Simulation summary

Zr2TiC3 (zirconium titanium carbide) (space group I4/mmm); DFT (LDA); ΔH_f: -0.87 eV/atom
Zn3Te2Cl2 (space group I213); PET-MAD-S 1.6 (machine-learned potential); ΔH_f: -0.78 eV/atom
SrSb3 (strontium antimonide) (space group C2/m); DFT-HSE06; ΔH_f: -0.51 eV/atom
TaSnSi2CGe3 (space group Cm); DFT-r2SCAN; ΔH_f: 0.38 eV/atom
Pt4Cu3 (space group R3); rMS-RPBEl (remark: doubtful: it includes the strain energy of another functional's geometry); ΔH_f: -0.12 eV/atom
TaMoRhPt intermetallic (space group Pmmm); DFT (LDA); ΔH_f: -0.50 eV/atom
SrZrO3 (strontium zirconium oxide) (space group C2/m); DFT-r2SCAN; ΔH_f: -3.49 eV/atom [experimental value: SrZrO3 (orthorhombic perovskite, Pnma): formation enthalpy = -1768 kJ/mol, or -3.664 eV/atom (powder, 298.15 K, emf third-law analysis combined with binary oxide data)]
AgCuAl2Te4 (silver copper aluminum telluride) (space group I-42m); DFT-HSE06; ΔH_f: -0.48 eV/atom
Pt7Pd (space group Fm-3m); DFT-HSE06; ΔH_f: -0.03 eV/atom
In3Al3Sb2As4 (space group P3m1); PBEsol+D3(BJ)+SOC (remark: doubtful: it includes the strain energy of another functional's geometry); ΔH_f: -0.12 eV/atom
MgCu2SiSe3Te (space group Cm); DFT-PBEsol; ΔH_f: -0.44 eV/atom
CoCuSn4 (space group P4/mmm); PET-OMat-S (machine-learned potential); ΔH_f: -0.02 eV/atom
Pt2Cu3 intermetallic (space group R-3m); vdW-DF3-opt1; ΔH_f: -0.11 eV/atom
AgLaZnIn2 intermetallic (space group I4mm); DFT-r2SCAN; ΔH_f: -0.46 eV/atom
BaSr4N2S2 (space group C2/m); r2SCAN+D3(BJ); ΔH_f: -1.47 eV/atom
ZnHg3SSe2Te (space group Pmm2); PET-OMAD-S (machine-learned potential); ΔH_f: -0.28 eV/atom
ZrNi6P4 (zirconium nickel phosphide) (space group P-6m2); DFT-HSE06 (remark: doubtful: it includes the strain energy of another functional's geometry); ΔH_f: -0.72 eV/atom
HfPtS4 (hafnium platinum sulfide) (space group P-3m1); RPA@r2SCAN; ΔH_f: -1.14 eV/atom
Mg2Hg3STe4 (space group R3m); DFT-PBEsol; ΔH_f: -0.39 eV/atom
SrCa5Se6 (space group C2/m); DFT-r2SCAN; ΔH_f: -2.33 eV/atom
ZrSnO4 (zirconium tin oxide) (space group Cmmm); vdW-DF-cx; ΔH_f: -2.64 eV/atom
LiNaAlGaS4 (space group I-4); WC; ΔH_f: -1.16 eV/atom
LaYPS (space group R3m); DFT-r2SCAN; ΔH_f: -2.18 eV/atom
YAlSi (space group P-62m); AM05 (remark: doubtful: it includes the strain energy of another functional's geometry); ΔH_f: -0.62 eV/atom
K2ThI5Br (space group Cm); r2SCAN+D3(BJ); ΔH_f: -1.86 eV/atom
Cu8Ga intermetallic (space group I4/mmm); r2SCAN+rVV10; ΔH_f: -0.05 eV/atom
Na3YP2O8 (space group C2/m); DFT-PBEsol; ΔH_f: -2.61 eV/atom
Ta3NbC2N2 (space group Pmm2); DFT-r2SCAN; ΔH_f: -0.81 eV/atom
Bi2O2S (space group P-3m1); DFT-PBEsol; ΔH_f: -0.99 eV/atom
KYSe2 (potassium yttrium selenide) (space group P-3m1); rev-vdW-DF2; ΔH_f: -1.81 eV/atom
TaZr3C2N2 (space group Cmmm); r2SCAN+SOC; ΔH_f: -1.43 eV/atom
Li2In2SeS3 (space group C2); DFT-PBEsol; ΔH_f: -0.93 eV/atom